Simulation summary

Compound, Space group, System, measured, Theory, Calculated band gap [eV]
Ga2AlP2As, P3m1, -, -, HSE06, 2.0
rock-salt SrTe, Fm-3m, +2% uniaxial strain along [111], unstrained SrTe (Fm-3m): smallest direct gap 3.6 eV (optical spectroscopy), GW (G₀W₀@PBE), 2.9
CdZnSn4O10, Amm2, "biaxially strained by +2% in the (010) plane, cell otherwise fixed", -, r2SCAN, 1.1
HgZnTe2, R3m, "biaxially strained by +3% in the (0001) plane, cell otherwise fixed", -, LDA, 0.0
NaCu3OS, R3m, -, -, r2SCAN, 2.1
Pb2CaCl6, I4/mmm, -, -, HSE06@PBE, 3.7
GaBi, F-43m, same cell size and shape as GaSb, -, PBE+D3, 0.0
cubic CsPbBr3, Pm-3m, "+2% uniaxial strain along [110], other dimensions held", -, HSE06@PBE, 2.0
InTe, Fm-3m, -0.5% biaxial strain in the (001) plane, "unstrained InTe (tetragonal TlSe-type, I4/mcm): band gap 0.4 eV (77 K, scanning tunnelling spectroscopy)", PBE, 0.0
In2Ag3Sn2, C2/m, -, -, AM05, 0.0
8H-SiC, -, "under uniaxial strain of -4.5% in the [0001] direction, other dimensions fixed", "unstrained SiC (8H, P63mc): band gap 2.86 eV (indirect, exciton gap)", PBEsol, 1.3
Al6N5P, P3m1, on the lattice of Ga6N5P, -, SCAN, 0.0